Computed values

Formula; Symmetry; Case; Functional; Result; expt.
hexagonal tungsten disulfide; #194; -2.4% biaxial strain parallel to (0001); GFN1-xTB (tight binding); atomic volume 16.4 Å³/atom; unstrained WS2 (P63/mmc): volume = 17.68 Å³/atom (diffraction)
Ba2AlTaO6; P4/mmm; -; DFT-PBE; "crystal density 7.303 g/cm^3; ⟨dNN⟩ 2.148 Å; lattice constant a 4.033 Å; length of lattice vector c 8.090 Å; mean Al-site bond distance (CN = 6) 2.029 Å"; -